DFT results

We ran SCAN on CaTi2Ga4 [I4/mmm] (remark: doubtful: the average over energy may be far from the value at the Fermi level itself, and can even change the other way) and found that its density of states within about 0.2 eV of the Fermi level is 0.789 states/eV per atom.
We ran r2SCAN meta-GGA on BaAgO2 [P4/mmm] and found that its density of states within about 0.2 eV of the Fermi level is 0.153 states/eV per atom, its mean Fermi velocity is 8.559 10⁵ m/s, its Drude plasma energy (mean over directions) is 4.261 eV, its Drude plasma energy (in the basal plane) is 5.211 eV, its Drude plasma energy (along c) is 0.405 eV and its resistivity times mean free path, ρλ (mean over directions) is 23.98 10⁻¹⁶ Ω m².
We ran DFT-LDA on HfZrTi2N4 [Cmmm] and found that its density of states within about 0.2 eV of the Fermi level is 0.405 states/eV per atom.
We ran DFT (PBEsol) on In₄SSe [C2/m] (+2% biaxial strain in the (001) plane, other dimensions held) and found that its density of states within about 0.2 eV of the Fermi level is 0.306 states/eV per atom, its energy relative to the unstrained cell is 4.312 meV/atom and its mean in-plane stress, positive in tension is 1.319 GPa.
When Sn2SiC [P3m1] is calculated with DFT (PBEsol) (remark: doubtful), the density of states within about 0.2 eV of the Fermi level is 0.403 states/eV per atom.
We ran HSE06 hybrid DFT on BaSrPtGe [R3m] and found that its density of states within about 0.2 eV of the Fermi level is 0.490 states/eV per atom and its mean Fermi velocity is 3.653 10⁵ m/s.
When BaCdAu₂Ga [I4̄m2] is calculated with DFT-LDA, the density of states within about 0.2 eV of the Fermi level is 0.531 states/eV per atom.
When ZrMoRu [I4mm] (on the lattice of ZrTaRu) is calculated with HSE12s, the density of states within about 0.2 eV of the Fermi level is 0.691 states/eV per atom and the mean Fermi velocity is 3.788 10⁵ m/s.
When Ti₂RhPtZn₂ [P6̄m2] is calculated with HSE06 hybrid DFT, the density of states within about 0.2 eV of the Fermi level is 0.608 states/eV per atom, the shear modulus (Hill average) is 43.29 GPa, the Young's modulus (Hill average) is 119.8 GPa, the elastic constant C11 is 267.2 GPa, the elastic constant C12 is 171.4 GPa and the elastic constant C13 is 93.40 GPa.
When AlB2-type HfB2 [P6/mmm] is calculated with rev-vdW-DF2, the density of states within about 0.2 eV of the Fermi level is 0.095 states/eV per atom.
We ran HSE06 hybrid DFT on Sc2ZnAl [P4/mmm] (+3% biaxial strain in the (110) plane) and found that its density of states within about 0.2 eV of the Fermi level is 0.436 states/eV per atom, its mean Fermi velocity is 4.649 10⁵ m/s, its energy relative to the unstrained cell is 18.88 meV/atom and its mean in-plane stress, positive in tension is 4.947 GPa.
We ran DFT-LDA on ZnGe [C2/m] and found that its density of states within about 0.2 eV of the Fermi level is 0.210 states/eV per atom, its mean Fermi velocity is 9.591 10⁵ m/s, its Drude plasma energy (mean over directions) is 5.843 eV and its resistivity times mean free path, ρλ (mean over directions) is 16.20 10⁻¹⁶ Ω m².
When Ca₂HfZrSbP₃ [Pm] (+0.5% biaxial strain in the (001) plane) is calculated with HSE03+SOC, the density of states within about 0.2 eV of the Fermi level is 0.119 states/eV per atom, the energy relative to the unstrained cell is 0.494 meV/atom and the mean in-plane stress, positive in tension is 0.705 GPa.
We ran DFT-LDA on Zr₃NiO [Cmcm] and found that its density of states within about 0.2 eV of the Fermi level is 0.690 states/eV per atom.
We ran DFT-LDA on CoNi₂Zn₃ [P4/mmm] and found that its density of states within about 0.2 eV of the Fermi level is 0.507 states/eV per atom.
When WNb₃C₃ [R3m] is calculated with HSE12s, the density of states within about 0.2 eV of the Fermi level is 0.303 states/eV per atom.
We ran r2SCAN+D4 on LaAgZnAl₂ [I4̄m2] and found that its density of states within about 0.2 eV of the Fermi level is 0.381 states/eV per atom.
When Ag₂SnGeTe₄ [Fmm2] is calculated with optB88-vdW, the density of states within about 0.2 eV of the Fermi level is 0.185 states/eV per atom.
We ran DFT (PBEsol) on BaSrNi4 [Immm] (remark: doubtful: the average over energy may be far from the value at the Fermi level itself, and can even change the other way) and found that its density of states within about 0.2 eV of the Fermi level is 1.279 states/eV per atom.
We ran TM on HfZrB4 [P6/mmm] and found that its density of states within about 0.2 eV of the Fermi level is 0.095 states/eV per atom.
We ran HSE06 hybrid DFT on Be₄SiGe [R3̄m] and found that its density of states within about 0.2 eV of the Fermi level is 0.077 states/eV per atom.
Experiment gives FePt (P4/mmm) an ordered moment of 2.8 μB (for Fe, by neutron diffraction, on a bulk sample). When fct iron platinum is calculated with r2SCAN-L, the density of states within about 0.2 eV of the Fermi level is 0.649 states/eV per atom, the mean Fermi velocity is 5.019 10⁵ m/s, the spin polarisation near the Fermi level is -46.34 % and the largest spin moment on one atom is 3.044 μB.
When LaIrSiC [P4/nmm] is calculated with optB88-vdW, the density of states within about 0.2 eV of the Fermi level is 0.179 states/eV per atom.
We ran rev-vdW-DF2 on SrCaCu₂Si₂ [P4mm] and found that its density of states within about 0.2 eV of the Fermi level is 0.483 states/eV per atom.
We ran DFT (PBEsol) on SrCa₂LaNi [P4/mmm] and found that its density of states within about 0.2 eV of the Fermi level is 0.787 states/eV per atom, its shear modulus (Hill average) is 17.35 GPa, its Young's modulus (Hill average) is 43.41 GPa, its elastic constant C11 is 50.67 GPa, its elastic constant C12 is 11.49 GPa and its elastic constant C13 is 18.86 GPa.
When NbPt₂S₃Se₃ [P3m1] is calculated with vdW-DF3-opt2, the density of states within about 0.2 eV of the Fermi level is 0.302 states/eV per atom.
We ran WC on TaCu2Ga3 [P4/mmm] and found that its density of states within about 0.2 eV of the Fermi level is 0.421 states/eV per atom.
When SrYSi [I4/mmm] is calculated with DFT-LDA, the density of states within about 0.2 eV of the Fermi level is 0.400 states/eV per atom.
We ran r2SCAN meta-GGA on Ti₂WAl₃ [P3̄m1] and found that its density of states within about 0.2 eV of the Fermi level is 0.326 states/eV per atom, its Drude plasma energy (mean over directions) is 3.240 eV, its Drude plasma energy (in the basal plane) is 2.358 eV, its Drude plasma energy (along c) is 4.515 eV, its resistivity times mean free path, ρλ (mean over directions) is 22.65 10⁻¹⁶ Ω m² and its resistivity times mean free path, ρλ (in the basal plane) is 40.97 10⁻¹⁶ Ω m².
We ran r2SCAN meta-GGA on MgTi₂Ir [Fm3̄m] (on the lattice of MgSc2Ir) and found that its density of states within about 0.2 eV of the Fermi level is 1.222 states/eV per atom, its mean Fermi velocity is 1.867 10⁵ m/s, its Drude plasma energy (mean over directions) is 2.578 eV and its resistivity times mean free path, ρλ (mean over directions) is 14.60 10⁻¹⁶ Ω m².
When FeCuAl [P4/nmm] is calculated with HSE06 hybrid DFT, the density of states within about 0.2 eV of the Fermi level is 0.255 states/eV per atom, the spin polarisation near the Fermi level is -18.08 % and the largest spin moment on one atom is 2.946 μB.
When NbRh [Pm3̄m] (on the lattice of MnRh) is calculated with vdW-DF-cx+SOC, the density of states within about 0.2 eV of the Fermi level is 1.507 states/eV per atom.